| Compound | Symmetry | System | Functional | Remark | Result | expt. |
|---|---|---|---|---|---|---|
| L10 NiCu | - | -2.4% biaxial strain parallel to (001) | DFT (PBEsol) | - | lattice constant a 2.408 Å; lattice constant c 3.658 Å; density 9.574 g/cm³; mean distance to the nearest neighbour 2.408 Å; shortest distance from Ni to its first shell of neighbours 2.408 Å; longest distance from Ni to its first shell of neighbours 2.499 Å | - |
| MgZnGe2O6 | R3 | - | DFT (PBEsol) | - | calculated smallest direct gap 3.087 eV | - |
| Y2Sc2GaN5 | R3m | (0001)-plane biaxial strain: -3%, cell clamped out of plane | DFT (PBEsol) | - | mean distance to the nearest neighbour 2.220 Å; shortest distance from N to its first shell of neighbours 2.149 Å; longest distance from N to its first shell of neighbours 2.334 Å | - |
| B2 CoTi | - | - | DFT-LDA | - | density of states within about 0.2 eV of the Fermi level 1.405 states/eV per atom; mean Fermi velocity 3.139 10⁵ m/s; largest spin moment on one atom 0.001 μB | - |
| gallium orthovanadate | Cmmm | - | DFT-LDA | - | mean electron effective mass 0.72 m_e | - |
| NiSiH6 | P4/mmm | - | DFT-LDA | - | formation energy 0.05 eV/atom | - |
| RuCu | R-3m | - | DFT (PBE) | - | volume 13.1 Å³/atom | - |
| In4GaAlN6 | P3m1 | uniaxial [11-20] strain of -1% | DFT-LDA | - | mean electron effective mass 0.07 m_e | - |
| zinc-blende gallium monoarsenide | - | -2% biaxial strain parallel to (001) | PBE0@PBE | - | calculated band gap 1.55 eV | unstrained GaAs (cubic, F-43m): band gap 1.4 eV (298 K) |
| lithium metaantimonate | R-3 | -3% biaxial strain parallel to (11-20) | PET-OMAD-S+D3(BJ) (machine-learned potential) | - | volume 10.5 Å³/atom | unstrained LiSbO3 (Pnna): volume 10.78 Å³/atom (diffraction) |
| W2S3Se | P3m1 | - | PBE+D3(BJ) | - | elastic constant C33 68.22 GPa; elastic constant C44 22.48 GPa; Poisson's ratio (Hill average) 0.197 | - |
| SrPb3 | Pm-3m | - | SCAN | - | volume 31.0 Å³/atom | SrPb3 (P4/mmm): volume 30.84 Å³/atom (diffraction) |
| Zr3GeO8 | P2/m | - | HSE06 hybrid DFT | - | calculated band gap 3.88 eV | - |
| Ag2AuAl | P3m1 | at a pressure of 2.5 GPa | r2SCAN meta-GGA | doubtful | mean Fermi velocity 11.63 10⁵ m/s | - |
| Na2NiF4 | Pbam | - | PBE+U | - | net magnetic moment 0.29 μB/atom | - |
| Ta6CP5 | P2/m | - | DFT (PBEsol) | - | density 11.46 g/cm³; mean distance to the nearest neighbour 2.366 Å; lattice constant a 6.136 Å; lattice constant b 3.393 Å; lattice constant c 8.717 Å; β of the conventional cell 91.28 ° | - |
| YGaN2 | R-3m | - | optB86b-vdW | - | mean electron effective mass 0.42 m_e | - |
| Cu2In2S3Se | C2 | -1% biaxial strain parallel to (001) | PBE+D3 | - | energy relative to the unstrained cell 1.414 meV/atom; mean in-plane stress, positive in tension -0.922 GPa | - |
| L10 PtZn | - | - | PET-OMAD-S (machine-learned potential) | - | formation energy -0.57 eV/atom | - |
| LiGaGe | P63mc | -2% biaxial strain in the (0001) plane | DFT (PBEsol) | - | energy relative to the unstrained cell 7.232 meV/atom; mean in-plane stress, positive in tension -3.492 GPa | - |
| NbTi2Al6 | C222 | - | r2SCAN meta-GGA | - | volume 16.7 Å³/atom | - |
| In5Sn | C2/m | - | DFT (PBE) | - | volume 28.0 Å³/atom | - |
| TiNb | Cmmm | - | DFT (PBEsol) | - | density 6.927 g/cm³; mean distance to the nearest neighbour 2.798 Å; lattice constant a 3.218 Å; lattice constant b 4.581 Å; lattice constant c 4.579 Å; shortest distance from Nb to another atom 2.798 Å | - |
| MoSi2-type Hf2Cu | I4/mmm | +0.8% biaxial strain parallel to (001) | DFT (PBEsol) | - | density of states within about 0.2 eV of the Fermi level 0.545 states/eV per atom; mean Fermi velocity 3.923 10⁵ m/s; energy relative to the unstrained cell 1.249 meV/atom; mean in-plane stress, positive in tension 1.343 GPa | - |